Q: What does LDA give for Sc7GaN8 in Cmmm?
A: The volumetric mass density is 4.803 g/cm^3, the nearest-neighbor distance averaged over all atoms is 2.192 Å, the unit cell dimension a is 6.217 Å, the lattice parameter b is 17.69 Å, the c lattice constant is 3.122 Å and the average of the 6 shortest interatomic distances from the Ga site is 2.186 Å.

Q: What does PET-OMat-S (machine-learned potential) give for tantalum pentoxide in Pmm2?
A: The volume is 12.8 Å³ per atom.
When Ta2O5 (Pmmm) is measured, the volume is 12.73 Å³/atom (diffraction).

Task: estimate the PBE+D4 result for Ga₃As₂Sb in I4̄m2.
Answer: formation energy per atom -0.20 eV per atom

Q: What does PBE give for rubidium auride in Pm3̄m ((001) in-plane biaxial strain of +1.5%)?
A: The strain energy is 1.127 meV per atom and the mean in-plane stress σ_∥ (positive = tensile) is 0.348 GPa.

Task: estimate the PBE+D3(BJ) result for KSr2AsI2 in P-6m2.
Answer: formation energy per atom -1.70 eV per atom

Task: estimate the HSE06@PBE result for TaNbO₅ in P2/m ([010]–[100] shear strain: +1.12%).
Answer: calculated min. direct gap 4.022 eV

Q: What does mBJ give for lithium hafnate in C2/c?
A: The calculated min. direct gap is 6.124 eV.

Q: What does PBEsol give for Mg₂HfZrO₆ in I4/m (remark: doubtful)?
A: The hole effective mass m_h* harmonically averaged over directions is 0.791 m_0.

Q: What does GFN1-xTB (tight binding) give for HfTi₃O₈ in Immm?
A: The volume is 9.7 Å³ per atom.

Q: What does r²SCAN+rVV10 give for ReLi₂Cl₆ in R3̄ (remark: not the ground state)?
A: The hole effective mass m_h* harmonically averaged over directions is 2.017 m_0 and the largest atomic spin magnetic moment is 1.820 Bohr magnetons.

Q: What does PBEsol give for CaZn₂Sb₂ in P3̄m1?
A: The volumetric mass density is 5.545 g/cm^3, the nearest-neighbor distance averaged over all atoms is 2.775 Å, the unit cell dimension a is 4.417 Å, the c lattice constant is 7.343 Å and the average of the 4 shortest interatomic distances from the Zn site is 2.698 Å.
In the lab, it shows a = 4.434, c = 7.449 Å (trigonal CaAl2Si2 type, 173 K, single crystal x-ray diffraction).

Q: What does r²SCAN+D4 give for indium nitride?
A: The volume is 15.5 Å³ per atom.
In experiments on InN (P63mc), the volume is 15.39 Å³/atom (diffraction).

Q: What does PBE give for Sn2GeSiN4 in Pmc21 (remark: doubtful: it includes the strain energy of another functional's geometry)?
A: The formation energy per atom is -0.11 eV per atom.

Q: What does PBE give for Ge₄SSe₂Te in Pm (Pm-type order, 67% pairs of dissimilar atoms)?
A: The calculated electronic band gap is 0.60 eV.

Q: What does PBEsol give for BiSbTe in P3m1 (ε_[11̄00] = +1.5%, uniaxial)?
A: The volume is 32.3 Å³ per atom.

Task: estimate the PET-OMat-S (machine-learned potential) result for LiBaB₃S₆ in Cc ((001) in-plane biaxial strain of +2%).
Answer: strain energy 2.614 meV per atom and mean in-plane stress σ_∥ (positive = tensile) 0.888 GPa

Q: What does PBE+D3(BJ) give for InAl3O6 in R3?
A: The hole effective mass m_h* harmonically averaged over directions is 2.129 m_0.

Q: What does PET-OMAD-S (machine-learned potential) give for CoMoGe2 in P21 (+2% uniaxial strain along [010], other dimensions held)?
A: The strain energy is 4.945 meV per atom and the uniaxial stress σ (positive in tension) is 5.676 GPa.

Task: estimate the PBEsol result for LaIr₃ in R3̄m.
Answer: formation energy per atom -0.49 eV per atom

Q: What does PBE+D3(BJ) give for W₂MoS₄Se₂ in P3m1 (uniaxial ε_[0001] = +2%, ε_⊥ = 0)?
A: The nearest-neighbor distance averaged over all atoms is 2.437 Å, the smallest first-neighbour distance of selenium is 2.529 Å and the maximum first-shell bond length around selenium is 2.531 Å.

Q: What does MACE-MPA-0 (machine-learned potential) give for Hg₆S₃Se₂Te in P3m1?
A: The volume is 30.0 Å³ per atom.

Task: estimate the PBE result for HfGeSi₄Sb₈ in I4̄.
Answer: density of states N(E) averaged over approximately E_F ± 0.4 eV 0.412 states/eV per atom

Task: estimate the PET-MAD-S 1.6+D3(BJ) (machine-learned potential) result for Ga₄Se₃S in P3m1 (P3m1-type order, 0% pairs of dissimilar atoms).
Answer: relative energy taking the P3m1 atomic ordering with 17% unlike-species pairs as zero -0.496 meV per atom

Task: estimate the PBE result for ScInO₃ in R32 ((0001) in-plane biaxial strain of -3%).
Answer: volume 12.2 Å³ per atom

Q: What does LDA give for rock-salt europium monoxide (ε_[111] = +1%, uniaxial)?
A: The mean Fermi velocity ⟨v_F⟩ is 1.377 10⁵ m/s and the largest atomic spin magnetic moment is 6.668 Bohr magnetons.
In experiments on unstrained EuO (rock salt, Fm-3m), the ordered moment is 6.9 μB (for Eu).

Q: What does PBE give for BaPr₂FeTe₅ in I4/mcm?
A: The unit cell dimension a is 8.789 Å and the c lattice constant is 15.16 Å.

Q: What does PW91 give for MoRu in P-3m1?
A: The calculated electronic band gap is 0.00 eV.
Experiment gives Mo0.5Ru0.5 (alloy) a band gap of 0 eV (a metal, no gap).

Q: What does r2SCAN give for nitratine (sodium nitrate) (at 4 gigapascals)?
A: The volume is 11.0 Å³ per atom.
Experiment gives NaNO3 (R-3c) at ambient pressure a volume of 12.48 Å³/atom (293 K, diffraction).

Q: What does GW (G₀W₀@PBE) give for Al2SeS in P21/m?
A: The calculated min. direct gap is 2.712 eV.

Task: estimate the LDA result for WTeO₃Se₃ in Cmm2.
Answer: volume 25.2 Å³ per atom

Task: estimate the PBEsol result for a two-dimensional structure of hafnium disulfide (isotropic in-plane strain of +1.5%).
Answer: nearest-neighbor distance averaged over all atoms 2.544 Å, thickness between the outermost atoms 2.850 Å, smallest first-neighbour distance of hafnium 2.544 Å and maximum first-shell bond length around hafnium 2.544 Å

Q: What does SCAN give for Sn3C3Si2 in P3m1 (remark: doubtful: it includes the strain energy of another functional's geometry)?
A: The formation energy per atom is 0.80 eV per atom.